Task: estimate the DFT (r2SCAN) result for As₆Cu₄N₁₂O (I4̄3m, No. 217) (under 6 GPa pressure).
Answer: unit-cell edge length a 8.271 Å, density ρ 5.211 g/cm3, average nearest-neighbour interatomic distance 1.818 Å, distance from nitrogen to the closest atom in its first coordination shell 1.774 Å, longest N–X distance (X = first-shell neighbor) 1.992 Å and relative volume change -4.176 %

Q: What does hybrid DFT (HSE06) give for TeO3 (R-3c) (-1.6% uniaxial strain along [0001])?
A: The unit-cell edge length a is 4.995 Å, the c is 12.80 Å, the density ρ is 6.327 g/cm3, the average nearest-neighbour interatomic distance is 1.902 Å, the distance from tellurium to the closest atom in its first coordination shell is 1.902 Å and the longest Te–X distance (X = first-shell neighbor) is 1.902 Å.
Measurements on unstrained TeO3 (R-3c) find a = 4.908, c = 13.061 Å (diffraction) and a density of 5.07 g/cm³.

Task: estimate the DFT (r2SCAN) result for Cu₂O₄PdPt (P2/m, No. 10) (-1% strain applied along the [001] axis).
Answer: unit-cell edge length a 5.080 Å, unit-cell parameter b 2.929 Å, c 6.158 Å, density ρ 9.238 g/cm3, average nearest-neighbour interatomic distance 1.949 Å and distance from platinum to the closest atom in its first coordination shell 1.918 Å

Task: estimate the r²SCAN+D3(BJ) result for 1T-NbS₂ (-2.4% strain applied along the [11̄00] axis).
Answer: unit-cell edge length a 3.310 Å, c 5.888 Å, density ρ 4.600 g/cm3, average nearest-neighbour interatomic distance 2.458 Å, distance from sulfur to the closest atom in its first coordination shell 2.458 Å and longest S–X distance (X = first-shell neighbor) 2.469 Å
When NbS2 (P-3m1) is measured, a = 3.42, c = 5.938 Å (film, 293 K, synchrotron powder XRD). When unstrained NbS2 (rhombohedral, R3m) is measured, the density is 4.4 g/cm³ (298 K).